Simulation summary

DFT (PBEsol) predicts that ordered Sn₀.₅Ge₀.₅ in #186 (remark: doubtful) has a density of states N(E) averaged over approximately E_F ± 0.2 eV of 0.043 states/eV per atom. DFT-LDA gives ordered SnSe₁.₂₅S₀.₇₅ in #8 (uniaxially strained by +3% along [001]) a harmonic average of the effective mass of holes over crystal directions of 0.979 m_0. r2SCANh gives ordered ScIn₀.₅Al₀.₅O₃ in #146 a calculated E_g of 5.24 eV. DFT (PBEsol) predicts that ordered OsGe₀.₂₅Si₀.₇₅ in #146 (+3% (112̄0) biaxial strain) (remark: doubtful: the gap is so narrow that the bands may be inverted) has a harmonic average of the effective mass of holes over crystal directions of 0.775 m_0. SevenNet-0+D3(BJ) (machine-learned potential) predicts that InScO₃ in #160 has a lowest zone-center optical phonon frequency (negative if imaginary) of 105.7 1/cm. MACE-MPA-0 (machine-learned potential) gives ordered Sn₀.₅Si₀.₅O₂ in #65 (ε_biax = -4.5% in the (100) plane, all other strains zero) a lowest zone-center optical phonon frequency (negative if imaginary) of 76.60 1/cm. DFT (PBE) gives ordered Pd₂Ge₀.₅Si₀.₅ in #59 a formation energy per atom of -0.44 eV/atom. MACE-MPA-0 (machine-learned potential) gives Pb₂HgSe₂Te in #71 a formation energy per atom of -0.34 eV/atom. r2SCAN meta-GGA gives CoNi2Si6 in Immm (at 5 GPa) a lattice parameter a of 3.742 Å, a lattice constant b of 5.303 Å, a c-axis lattice parameter of 11.21 Å, a crystallographic density D_x of 5.147 g cm⁻³, an average nearest-neighbor distance of 2.281 Å and a shortest Ni nearest-neighbour distance of 2.297 Å. PET-MAD-S 1.6 (machine-learned potential) gives Hf₆AlSiC₄ in #187 a Hill shear modulus of 115.0 GPa, a VRH Young's modulus of 277.8 GPa, a single-crystal elastic constant C11 of 315.8 GPa, a single-crystal elastic constant C12 of 83.10 GPa, a single-crystal elastic constant C13 of 93.98 GPa and a single-crystal elastic constant C33 of 254.8 GPa. PET-OMat-S (machine-learned potential) predicts that TaC in #194 (initial structure: wurtzite) has a K_0 of 241 GPa. When TaC (rock salt, Fm-3m) is measured, the bulk modulus is 283 GPa (single crystal, from measured single-crystal elastic constants). PBE+rVV10L gives a sheet of CdGeI6 an IP of 6.04 eV. PET-OMAD-S (machine-learned potential) predicts that WMo₂Si₆ in #21 (uniaxially strained by -3% along [010]) has a lowest zone-center optical phonon frequency (negative if imaginary) of 164.2 1/cm. rev-vdW-DF2 predicts that 3R-MoSe₂ (remark: without LO-TO splitting) has a top zone-centre optical mode of 338 1/cm. Experimentally, MoSe2 (monolayer, P63/mmc) has a highest zone-centre phonon of 355.1 cm⁻¹ (monolayer, 4 K, near-resonant Raman). HSE06@PBE predicts that 6H-SiC (+1% (0001) biaxial strain) has a calculated E_g (direct) of 4.183 eV. Experiment gives unstrained SiC (cubic, F-43m) a smallest direct gap of 6.0 eV (300 K). DFT (PBE) gives Co2NiSi6 in P-3m1 (-2.4% uniaxial strain along [0001]) a lattice parameter a of 3.824 Å, a c-axis lattice parameter of 9.144 Å, a crystallographic density D_x of 4.948 g cm⁻³, an average nearest-neighbor distance of 2.290 Å, a shortest Si nearest-neighbour distance of 2.262 Å and a maximum first-shell Si–neighbour separation r_max of 2.715 Å. DFT-LDA gives CsRbCuInCl6 in F-43m (remark: doubtful) a density of states N(E) averaged over approximately E_F ± 0.2 eV of 0.062 states/eV per atom. TPSS predicts that HfSiO4 in Cmmm (at 4.5 GPa) has a calculated E_g of 2.14 eV. As measured, HfSiO4 (amorphous) at ambient pressure has a band gap of 6.0 eV. PBE+D3 gives InTe in #12 (same cell size and shape as InSe) (remark: doubtful: it relaxed to a cell whose proportions differ from the given one's by over 8%) a Hill shear modulus of 16.15 GPa, a VRH Young's modulus of 43.55 GPa and a Poisson's ratio from the Hill-averaged bulk and shear moduli of 0.348. PBE+D3(BJ) predicts that AgAlOSe in #25 has a lattice parameter a of 2.906 Å, a lattice constant b of 5.196 Å, a c-axis lattice parameter of 6.313 Å, a crystallographic density D_x of 4.004 g cm⁻³, an average nearest-neighbor distance of 2.168 Å and a shortest Ag nearest-neighbour distance of 2.624 Å. HSE06 hybrid DFT predicts that a nanosheet of FeCl₃ has a calculated E_g of 3.08 eV. DFT-LDA gives CoNiGeSi in #26 (uniaxially strained by -4.5% along [100]) a density of states N(E) averaged over approximately E_F ± 0.2 eV of 0.373 states/eV per atom, an E_strained − E_unstrained of 4.726 meV per atom and a uniaxial stress (+ tensile, − compressive) of -2.692 GPa. DFT (PBEsol) predicts that InGa₂B₂P₅ in #119 (+1% (001) biaxial strain) has an E_strained − E_unstrained of 1.707 meV per atom and a mean in-plane normal stress in the tension-positive convention of 1.663 GPa. optB86b-vdW gives PbGeAs₂ in #160 (same cell size and shape as PbSnAs₂) a calculated E_g of 0.00 eV. PBE+D3(BJ) predicts that TaSbCl in #156 (under 4 GPa) has a density of states N(E) averaged over approximately E_F ± 0.2 eV of 0.427 states/eV per atom and a mean Fermi speed of 5.438 10⁵ m/s. HSE06@PBE predicts that InGaAlN₃ in #36 has a calculated E_g (direct) of 2.582 eV. DFT (PBE) predicts that Ga6PAs2Sb3 in Pm (-0.75% uniaxial strain along [001]) has a lattice parameter a of 5.939 Å, a lattice constant b of 4.205 Å, a c-axis lattice parameter of 12.55 Å, a crystallographic density D_x of 5.111 g cm⁻³, an average nearest-neighbor distance of 2.508 Å and a shortest As nearest-neighbour distance of 2.469 Å. MACE-MPA-0 (machine-learned potential) gives TiCr3O6 in R3 a Hill shear modulus of 61.62 GPa, a VRH Young's modulus of 163.2 GPa, a single-crystal elastic constant C11 of 251.2 GPa, a single-crystal elastic constant C12 of 130.2 GPa, a single-crystal elastic constant C13 of 104.5 GPa and a single-crystal elastic constant C33 of 221.6 GPa. PBE+U predicts that MnVFeO4 in C2/c has a net magnetization of 0.29 Bohr magnetons per atom. DFT (PBEsol) gives lanarkite-type Pb₂MoO₅ (uniaxial [100] strain of +3%, laterally clamped) an E_strained − E_unstrained of 2.610 meV per atom and a uniaxial stress (+ tensile, − compressive) of 2.047 GPa. DFT (PBEsol) predicts that Sn₂Zn₃SSe₄ in #8 has a density of states N(E) averaged over approximately E_F ± 0.2 eV of 0.150 states/eV per atom. DFT (PBE) gives a sheet of Sn4S2SeTe (on the lattice of Ge4S2SeTe) (remark: doubtful) a conduction band minimum below the vacuum level of 3.32 eV.